compound & space group & functional & average volume per atom [Å³ per atom] & experiment \\
\hline
Zr2BN & Cmcm & DFT (r2SCAN) & 13 & - \\
β-MgAgSb & P4/nmm & DFT (r2SCAN) & 22 & MgAgSb (I-4c2): volume = 22.27 Å³/atom (diffraction) \\